Simulation summary

formula & symmetry & case & theory & remark & result & measured \\
\hline
monoclinic RuMn$_3$O$_8$ & Pm, #6 & +1.6% strain along the [100] axis, no transverse cell relaxation & DFT-PBEsol & not the ground state; doubtful & N(E) within ~0.4 eV of E$_F$ 0.258 states/eV per atom; spin polarization near the Fermi level 33.69 %; maximum local spin moment 2.472 Bohr magnetons & - \\
hexagonal boron nitride & P$\bar{6}$m2, #187 & - & HSE06@PBE & - & calculated energy band gap 5.63 eV & optical gap = 6.04 eV (deep-UV cryogenic micro-photoluminescence of the exciton) \\
trigonal AlTaC$_2$ & P3m1, #156 & - & PET-OMat-S (machine-learned potential) & - & polycrystalline shear modulus in the Voigt-Reuss-Hill approximation 49.52 GPa; Young's modulus E in the Hill approximation 136.8 GPa; C$_{11}$ 283.3 GPa; C$_{12}$ 224.4 GPa; C$_{13}$ 113.5 GPa; C$_{33}$ 276.9 GPa & - \\
rhombohedral Fe$_2$NF & R$\bar{3}$m, #166 & - & MACE-MPA-0 (machine-learned potential) & - & min. optical phonon freq. at Γ (imag. as negative) -33.77 cm-1 & - \\
MnSi & P213 & on the lattice of RhSi & DFT-PBE & without LO-TO splitting & highest optical phonon frequency at Γ 374 cm-1 & unstrained MnSi (P213): highest zone-centre phonon = 452 cm⁻¹ (single crystal, 17 K, Raman scattering) \\
SnCdO2 & - & sheet & DFT-PBE & doubtful & valence band maximum below the vacuum level 5.12 eV & - \\
monoclinic TiCoNi$_2$Ge$_4$ & Pm, #6 & - & DFT-PBEsol & - & N(E) within ~0.2 eV of E$_F$ 0.663 states/eV per atom & - \\
trigonal HfSSe & P3m1, #156 & under biaxial strain of +3% in the (0001) plane, other dimensions fixed & GW (G₀W₀@LDA) & - & calculated direct band gap 2.394 eV & - \\
hexagonal Pd$_6$GeSi$_2$ & P$\bar{6}$, #174 & uniaxial strain ∥ [0001]: +2% & MACE-MPA-0 (machine-learned potential) & - & V/N 14.8 Å³ per atom & - \\
monoclinic PtCo$_3$Ge$_2$Si$_2$ & Pm, #6 & - & PET-OMat-S (machine-learned potential) & - & E$_f$ -0.40 eV per atom & - \\
monoclinic In$_6$AlPAs$_6$ & Cm, #8 & - & DFT-r2SCAN & - & calculated energy band gap 0.46 eV & - \\
Mo2SSe3 & P-3m1 & P-3m1 order with 5% unlike pairs & DFT (LDA) & doubtful: it includes the strain energy of another functional's geometry & E$_f$ -0.81 eV per atom & - \\
tetragonal MnBi$_2$O$_4$ & P4/ncc, #130 & - & PBE+U & - & magnetic moment per atom 0.00 Bohr magnetons per atom & - \\
B2 TiRh & Pm-3m & - & DFT-PBEsol & - & N(E) within ~0.2 eV of E$_F$ 1.430 states/eV per atom; E − E(P$\bar{6}$m2) -267.0 meV/atom & - \\
hexagonal Mn$_3$Sn & P6$_3$/mmc, #194 & ferromagnetic (0001) sheets with alternating magnetization & PW91 & doubtful: it includes the strain energy of another functional's geometry & energy relative to the FM-initialized state -38.54 meV per Mn atom & - \\
rhombohedral MgZnSi$_2$O$_6$ & R3, #146 & - & revPBE & doubtful: it includes the strain energy of another functional's geometry & E$_f$ -2.23 eV per atom & - \\
rock-salt ZrO & Fm-3m & - & DFT-PBE & - & E$_f$ -2.28 eV per atom & - \\
trigonal CdZnS$_2$ & P3m1, #156 & under biaxial strain of -3% in the (0001) plane & PET-OMat-S (machine-learned potential) & - & E$_{strain}$ 14.31 meV/atom; avg. in-plane stress (+ = tension) -3.415 GPa & - \\
Hf2S & P63/mmc & -0.8% biaxial strain in the (0001) plane & AM05 & - & N(E) within ~0.2 eV of E$_F$ 0.438 states/eV per atom & - \\
trigonal SnGeSi$_4$ & P3m1, #156 & - & DFT-PBE & - & E$_f$ 0.12 eV per atom & - \\
monoclinic RuPd$_2$NiGe$_4$ & Pm, #6 & - & DFT-PBE & - & E$_f$ -0.30 eV per atom & - \\
orthorhombic W$_2$SSe$_3$ & Pmn2$_1$, #31 & under biaxial strain of -0.75% in the (001) plane & PBE+D3(BJ) & - & static relative permittivity 12.9 & - \\
tetragonal Mn$_3$Co$_3$Ga$_2$ & P$\bar{4}$m2, #115 & - & PET-OMat-S (machine-learned potential) & - & polycrystalline shear modulus in the Voigt-Reuss-Hill approximation 47.38 GPa; Young's modulus E in the Hill approximation 125.6 GPa; C$_{11}$ 135.5 GPa; C$_{12}$ 107.7 GPa; C$_{13}$ 111.3 GPa; C$_{33}$ 150.2 GPa & - \\
CuZn2O3 & I-4m2 & - & MACE-MPA-0 (machine-learned potential) & - & polycrystalline shear modulus in the Voigt-Reuss-Hill approximation 25.70 GPa; Young's modulus E in the Hill approximation 71.96 GPa; C$_{11}$ 172.6 GPa; C$_{12}$ 73.96 GPa; C$_{13}$ 112.5 GPa; C$_{33}$ 134.7 GPa & - \\